r2SCAN predicts that the ruthenium zirconium niobium nitride RuZrNbN2 [R3m, rhombohedral] (uniaxially strained by -2% along [0001]) has an atomic volume of 12.3 A^3/atom. MS1 gives intermetallic Au3Pd [I4/mmm, tetragonal] (using the Au3Cu cell parameters) a DOS within ~0.2 eV of EF of 0.305 states/eV per atom. r2SCAN gives intermetallic Os4Au5 [I4/mmm, tetragonal] an atomic volume of 16.0 A^3/atom. LDA gives intermetallic Sr2Ca3Ir2 [C2/m, monoclinic] a DOS within ~0.2 eV of EF of 0.447 states/eV per atom. LDA predicts that tin monosulfide [Pmn2_1, orthorhombic] (remark: doubtful: it includes the strain energy of another functional's geometry) has an energy relative to the P4/nmm phase of -100.3 meV/atom. PBEsol predicts that Ni2TiO4 [Fd-3m] has an atomic volume of 10.1 A^3/atom. In the lab, MoSe2 (R3m) shows an optical gap of 1.54 eV (nanostructure, 1 layer, photoluminescence). r²SCAN+D3(BJ) gives 3R-MoSe2 [R3m] (+2% uniaxial strain along [0001]) a calculated band gap Eg of 1.08 eV. r2SCAN predicts that HfGe7N8O4 [Imm2, orthorhombic] has a formation energy from the elements of -0.58 eV/atom. optB88-vdW gives the cesium sodium titanium chloride Cs2NaTiCl6 [Fm-3m, cubic] (under an applied pressure of 6 GPa) (remark: doubtful: the average over energy may be far from the value at the Fermi level itself, and can even change the other way) a DOS within ~0.2 eV of EF of 0.681 states/eV per atom. BEEF-vdW predicts that the cobalt palladium boride CoPdB2 [P2_1/c, monoclinic] (uniaxially strained by -2% along [010]) has a DOS within ~0.4 eV of EF of 0.444 states/eV per atom. Experimentally, ZnTe (F-43m) has a Poisson's ratio of 0.31, a longitudinal speed of sound of 3.8 km/s (298 K) and a Debye temperature of 220 K. PBEsol predicts that rock-salt ZnTe [Fm-3m] has a VRH Poisson's ratio of 0.323, a longitudinal wave speed cL in a polycrystal of 3.759 km/s, a S-wave velocity of the polycrystalline material of 1.922 km/s and a Debye temperature from elastic wave velocities of 226.6 K. HSE06 predicts that wurtzite mercury telluride has an energy relative to the P42/mnm phase of -33.42 meV/atom.